Simulation summary

compound	symmetry	system	experimental value	method	remark	result
Zr2Ag	I4/mmm	-	a = 3.246, c = 12.004 Å (X-ray powder diffraction)	LDA	-	theoretical density 8.029 g/cm³; mean distance to the closest neighbouring atom 2.959 Å; unit-cell edge length a 3.179 Å; lattice parameter c 11.88 Å; Ag-site bond length averaged over the 8 nearest neighbours 2.959 Å
WCo3Si4	R3	-	-	PBEsol	-	theoretical density 8.326 g/cm³; mean distance to the closest neighbouring atom 2.314 Å; unit-cell edge length a 6.396 Å; lattice parameter c 7.989 Å; W-site bond length averaged over the 13 nearest neighbours 2.630 Å
TaScSn2O6	Pmm2	-	-	r2SCAN+rVV10	-	theoretical density 6.818 g/cm³; mean distance to the closest neighbouring atom 2.001 Å; unit-cell edge length a 3.945 Å; cell length b 8.023 Å; lattice parameter c 4.304 Å; Sc-site bond length averaged over the 5 nearest neighbours 2.062 Å
W2CSi	R-3m	-	-	r2SCAN	-	theoretical density 13.44 g/cm³; mean distance to the closest neighbouring atom 2.280 Å; unit-cell edge length a 2.902 Å; lattice parameter c 20.72 Å; W-site bond length averaged over the 3 nearest neighbours 2.138 Å
cubic magnesium phosphide	-	-	density 2.06 g/cm³ (cubic, anti-Mn2O3 type), a = 12.04 Å (D5_3 (bixbyite type), diffraction)	r2SCAN	-	theoretical density 2.068 g/cm³; mean distance to the closest neighbouring atom 2.536 Å; unit-cell edge length a 12.01 Å; Mg-site bond length averaged over the 4 nearest neighbours 2.582 Å
barium iron niobate (Ba2FeNbO6)	P4/mmm	relaxed from orthorhombic Amm2	-	r2SCAN	-	theoretical density 6.412 g/cm³; mean distance to the closest neighbouring atom 2.150 Å; unit-cell edge length a 4.033 Å; lattice parameter c 8.268 Å; shortest interatomic distance involving Fe 2.017 Å
GeZr2O6	Immm	-	-	LDA	-	theoretical density 6.415 g/cm³; mean distance to the closest neighbouring atom 2.098 Å; unit-cell edge length a 3.496 Å; cell length b 4.958 Å; lattice parameter c 10.48 Å; Ge-site bond length averaged over the 8 nearest neighbours 2.086 Å
La2GaScO6	R-3	-	-	LDA	-	theoretical density 6.750 g/cm³; mean distance to the closest neighbouring atom 2.052 Å; unit-cell edge length a 5.587 Å; lattice parameter c 13.34 Å; Sc-site bond length averaged over the 6 nearest neighbours 2.045 Å
Ga3AsSb2	Imm2	-	-	PBE	doubtful	theoretical density 5.239 g/cm³
calcite-type cadmium carbonate	-	-	density 4.96 g/cm³, a = 4.92, c = 16.295 Å (powder XRD)	PBEsol	-	theoretical density 4.983 g/cm³; mean distance to the closest neighbouring atom 1.495 Å; unit-cell edge length a 4.960 Å; lattice parameter c 16.18 Å; Cd-site bond length averaged over the 6 nearest neighbours 2.296 Å
In2S3	Imm2	-	In2S3 (β, I41/amd): density 4.63 g/cm³ (300 K)	LDA	-	theoretical density 4.431 g/cm³; mean distance to the closest neighbouring atom 2.422 Å; unit-cell edge length a 3.886 Å; cell length b 11.70 Å; lattice parameter c 5.370 Å; shortest interatomic distance involving In 2.382 Å
Al2GaN3	P3m1	-	-	PBEsol	-	theoretical density 4.256 g/cm³; mean distance to the closest neighbouring atom 1.901 Å; unit-cell edge length a 3.124 Å; lattice parameter c 7.650 Å; N-site bond length averaged over the 4 nearest neighbours 1.913 Å